Crystal, Symmetry, System, Method, Remark, Volume [Å³/atom], lab value
rock-salt NaF, Fm-3m, -, PET-OMAD-S (machine-learned potential), -, 12.6, "volume 12.49 Å³/atom (341 K, diffraction)"
AlLuN2, "P4/mmm, #123", -, MACE-MPA-0 (machine-learned potential), -, 11.3, -
ZrHfCaBaO6, "Pmmm, #47", -, PBEsol, -, 14.1, -
SnSi3, R3m, -, GFN1-xTB (tight binding), -, 24.4, -
ordered Sc0.5In0.5N, "R-3m, #166", +0.8% uniaxial strain along [0001], PBEsol, -, 11.9, -
cubic caesium lead fluoride, -, +1.5% biaxial strain in the (001) plane, PBE+D3, -, 23.8, unstrained CsPbF3 (Pm-3m): volume 22.12 Å³/atom (diffraction)
ferroelectric LiTaO3, R3c, -, SevenNet-0 (machine-learned potential), -, 10.9, volume 10.56 Å³/atom (diffraction)
ordered Sn0.625Si0.375, "Cm, #8", -, PBEsol, -, 28.7, -
rutile niobium(IV) oxide, "P4_2/mnm, #136", -, PBEsol, -, 11.6, NbO2 (I41/a): volume 11.59 Å³/atom (diffraction)
PtIr3Cu6, "P-6m2, #187", at 4 GPa, PBEsol, -, 12.7, -
ReMoS2Te2, "Imm2, #44", +2% biaxial strain in the (001) plane, PET-OMAD-S (machine-learned potential), -, 21.7, -
AgInTe2, P-4m2, at 1.5 GPa, PET-MAD-S 1.6 (machine-learned potential), -, 32.9, AgInTe2 (I-42d) at ambient pressure: volume 33.02 Å³/atom (diffraction)
Cu2InGaTe4, I-4, -, PET-OMAD-S (machine-learned potential), -, 28.3, -
Ru4Eu2Mg17, "I-42m, #121", -, PBE+U, -, 22.1, -
ordered Ge0.3Si0.7, "Cm, #8", -2% biaxial strain in the (100) plane, GFN1-xTB (tight binding), -, 22.1, -
AlB2-type yttrium diboride, -, +0.8% biaxial strain in the (0001) plane, PET-OMat-S (machine-learned potential), -, 12.2, unstrained YB2 (P6/mmm): volume 12.12 Å³/atom (diffraction)
GaInSSe, "P-6m2, #187", at 6 GPa, LDA, -, 21.5, -
Rb2PtI6 (rubidium hexaiodoplatinate(IV)), "Fm-3m, #225", -3% biaxial strain in the (001) plane, r2SCAN, -, 39.6, unstrained Rb2PtI6 (Fm-3m): volume 39.20 Å³/atom (diffraction)
LaLuO3 (lanthanum lutetium oxide), "P2_1/m, #11", +2% biaxial strain in the (001) plane, PBEsol, -, 14.2, -
NiCo2RuSi8, "Cmmm, #65", +2% biaxial strain in the (001) plane, PET-OMat-S (machine-learned potential), -, 13.8, -
fcc titanium, -, -, CHGNet 0.3.0 (machine-learned potential), -, 17.4, Ti (P63/mmc): volume 17.64 Å³/atom (diffraction)
MnNaH3, "Pm-3m, #221", -0.75% biaxial strain in the (111) plane, PBEsol, not the ground state, 10.0, -
ordered In0.75Al0.25N, "R3m, #160", +0.8% biaxial strain in the (0001) plane, GFN1-xTB (tight binding), -, 16.2, -
AlGaP2, P-4m2, -, PBEsol, -, 20.3, -